DFT results

BaZn2As2 (space group P-3m1, no. 164), under biaxial strain of -1% in the (0001) plane
functional: DFT-r2SCAN
calculated electronic band gap: 0.6 eV
lab value: unstrained BaZn2As2 (tetragonal ThCr2Si2-type (beta), I4/mmm): band gap = 0.23 eV (ceramic, four-probe dc conductivity)

Mg5BeNiO8 (space group Immm, no. 71)
functional: TASK
calculated electronic band gap: 2.0 eV